DFT results

Measurements on SnO (P4/nmm) find a volume of 17.46 Å³/atom (diffraction). We ran r2SCAN+rVV10 on orthorhombic SnO (space group Pca2_1, #29) and found that its volume is 19 Å³ per atom.
When FeCo3Ag (space group Cmcm) is calculated with r2SCAN (remark: doubtful: it includes the strain energy of another functional's geometry), the formation energy is 0.2 eV per atom.